Q: What does r2SCAN0 give for ordered CdSe0.4Te0.6 (#8)?
A: The calculated min. direct gap is 2.134 eV.

Q: What does LDA give for strontium titanium oxide (SrTiO3) (#38) (-0.8% uniaxial strain along [100]) (remark: doubtful: the cell may not be fully relaxed)?
A: The calculated min. direct gap is 2.298 eV.
In experiments on unstrained SrTiO3 (perovskite, Pm-3m), the smallest direct gap is 3.75 eV (ellipsometry).

Task: estimate the GGA-PBEsol result for Li4Mg2PbSn (#166).
Answer: calculated energy band gap 0.00 eV

Task: estimate the LDA result for MnFe3Co2Ni2 (Fmmm) (-1% biaxial strain in the (001) plane).
Answer: net magnetization 2.01 μB/atom

Q: What does LDA give for NbS2Se2Sn (#8) (+3.6% shear strain between [010] and [100])?
A: The DOS near EF (about ±0.2 eV) is 0.341 states/eV per atom, the strain energy is 1.968 meV atom⁻¹ and the τ_shear is 1.027 GPa.

Task: estimate the LDA result for Nb2WZrSe8 (Imm2).
Answer: cell volume per atom 21.5 Å³ per atom

Q: What does GGA-PBE give for carborundum (SiC) (#44)?
A: The DOS near EF (about ±0.2 eV) is 0.212 states/eV per atom.

Q: What does GW (G0W0 from PBE) give for beta-CdH2O2 (+1% biaxial strain in the (0001) plane, other dimensions held)?
A: The calculated energy band gap is 3.44 eV.
As measured, CdH2O2 (P-3m1) has a band gap of 4.45 eV (nanostructure, 40 nm, optical absorption).

Task: estimate the GGA-PBEsol result for manganese(II) metavanadate (MnV2O6) (#12).
Answer: formation energy per atom -2.23 eV atom⁻¹
Experiment gives MnV2O6 (C2/m) a formation enthalpy of -477.9 kcal/mol (powder, 298.15 K, from the elements, solution calorimetry).

Q: What does GFN1-xTB (tight binding) give for NbSSe3W (#156)?
A: The cell volume per atom is 17.8 Å³ per atom.

Task: estimate the GGA-PBE result for Zr3Si3N8 (R3).
Answer: calculated min. direct gap 2.448 eV

Task: estimate the BLYP result for cubic potassium silicofluoride (+1.6% uniaxial strain along [001], other dimensions held).
Answer: electron band mass 0.55 mₑ

Q: What does PBE+D3(BJ) give for AsBrPbSr (#25) (at 1.5 GPa)?
A: The reciprocal of the direction-averaged inverse hole effective mass is 0.810 mₑ.

Q: What does GW (G0W0 from PBE) give for cubic cesium lead tribromide (#221)?
A: The calculated min. direct gap is 2.427 eV.

Q: What does PET-OMat-S+D3(BJ) (machine-learned potential) give for GaNbO4 (Cmmm) (+1.5% biaxial strain in the (001) plane, other dimensions held)?
A: The strain energy is 6.230 meV atom⁻¹ and the mean in-plane stress σ∥ (positive = tensile) is 5.633 GPa.

Task: estimate the r²SCAN result for NBT (NaBiTi2O6) (#12) (-1% biaxial strain in the (100) plane) (remark: doubtful).
Answer: reciprocal of the direction-averaged inverse hole effective mass 1.852 mₑ

Q: What does GGA-PBE give for W6Cr7 (R-3m) (-0.75% biaxial strain in the (0001) plane)?
A: The strain energy is 2.657 meV atom⁻¹ and the mean in-plane stress σ∥ (positive = tensile) is -3.898 GPa.

Q: What does r²SCAN give for clinopyroxene magnesium metagermanate (+1.2% uniaxial strain along [001])?
A: The reciprocal of the direction-averaged inverse hole effective mass is 2.056 mₑ.

Task: estimate the PBEsol+D3 result for ordered InP0.75As0.25 (#8) (remark: doubtful: the gap is so narrow that the bands may be inverted).
Answer: electron band mass 0.03 mₑ

Task: estimate the optB88-vdW result for h-boron nitride (#194) (+1% uniaxial strain along [0001]) (remark: doubtful).
Answer: reciprocal of the direction-averaged inverse hole effective mass 0.987 mₑ

Task: estimate the GGA-PBEsol result for YNbO4 (Pnna) (on the lattice of BiNbO4).
Answer: frequency of the highest optical mode at Γ in the computed cell 790.6 cm⁻¹

Task: estimate the LDA result for Zn3InAlO6 (R3m).
Answer: formation energy per atom -2.28 eV atom⁻¹

Task: estimate the GGA-PBEsol result for Be2CrCo (Fm-3m).
Answer: Debye characteristic temperature from elastic data 591.9 K

Q: What does GGA-PBEsol give for TiMoNi4 (F-43m) (remark: doubtful)?
A: The DOS near EF (about ±0.2 eV) is 1.512 states/eV per atom.